{"compound": "CuAu-I InAlAs2", "method": "GW (G0W0 from PBE)", "calculated smallest direct gap [eV]": 1.359}
{"compound": "cubic barium metastannate", "space_group": "Pm-3m, No. 221", "system": "starting from the Pm-3m structure", "method": "HSE06@PBE", "calculated smallest direct gap [eV]": 2.947, "measured": "smallest direct gap = 3.57 eV (cubic perovskite, single crystal, 300 K, STEM-EELS)"}